First-principles data

IrO2 (space group P42/mnm) by AM05 => net moment 0.00 μB/atom
C15 ZrZn2 (space group Fd-3m) by SCAN => net moment 0.36 μB/atom; vs lab value: saturation moment per atom 0.04 μB (ground state)
FeV2O4 (space group Fd-3m) by PBE0 => net moment 1.14 μB/atom; vs lab value: saturation moment per atom 0.151 μB (spinel)
Sc2Al (space group P63/mmc) by revTPSS => net moment 0.00 μB/atom
Co3Sn2S2 (space group R-3m) by revPBE+D3 => net moment 0.14 μB/atom; vs lab value: saturation moment per atom 0.124 μB (shandite, single crystal)
Bi2MnTe4 (manganese bismuth telluride) (space group R-3m) by r²SCAN+D3 (remark: D3 may have made this false; in its own antiferromagnetic order) => net moment 0.00 μB/atom
FeBr2 (iron(II) bromide) (space group P-3m1) by B3LYP (remark: it relaxed far from the starting structure; in its own antiferromagnetic order) => net moment 0.00 μB/atom; vs lab value: saturation moment per atom 1.416 μB (in a saturating field, 4.2 K, magnetization above the metamagnetic transition at 3.15 T)
Mn7SiO12 (space group I41/acd) by PBE0 => net moment 1.45 μB/atom
spinel nickel chromite (space group Fd-3m) by AM05 => net moment 0.14 μB/atom; vs lab value: saturation moment per atom 0.0471 μB (spinel)
Sc5Sn3 (space group P63/mcm) by vdW-DF2 => net moment 0.00 μB/atom
Fe2BP3O12 (space group P63/m) by PBE0 (remark: in its own antiferromagnetic order) => net moment 0.00 μB/atom
GdScO3 (gadolinium scandate) (space group Pnma) by PBE+D3 (remark: in its own antiferromagnetic order) => net moment 0.00 μB/atom
CuAl2-type iron digermanide by B3LYP (remark: in its own antiferromagnetic order) => net moment 0.00 μB/atom
kagome metal CsTi3Bi5 by DFT-LDA => net moment 0.00 μB/atom
Heusler Fe2VSn by PBE+D3 (remark: in its own antiferromagnetic order) => net moment 0.00 μB/atom
C15 TaV2 (space group Fd-3m) by GGA-PBE => net moment 0.00 μB/atom
LaV2Al20 (space group Fd-3m) by BLYP => net moment 0.00 μB/atom
Heusler Co2TiGa by r²SCAN0 (remark: in its own antiferromagnetic order) => net moment 0.00 μB/atom; vs lab value: saturation moment per atom 0.1875 μB
DyFeO3 orthoferrite by B3LYP (remark: in its own antiferromagnetic order; 4f moments left out) => net moment 0.00 μB/atom
CeB4 (space group P4/mbm) by r²SCAN+D4 => net moment 0.03 μB/atom
rock-salt europium monoxide by PBE+D3 => net moment 3.47 μB/atom; vs lab value: saturation moment per atom 3.4 μB (NaCl type, 0 K)
FeGe(OH)6 (space group P1) by vdW-DF3-opt2 => net moment 0.29 μB/atom
Cr3Ir (space group Pm-3n) by vdW-DF-cx (remark: in its own antiferromagnetic order) => net moment 0.00 μB/atom
GdMnO3 (space group Pnma) by r²SCAN+D4 => net moment 0.60 μB/atom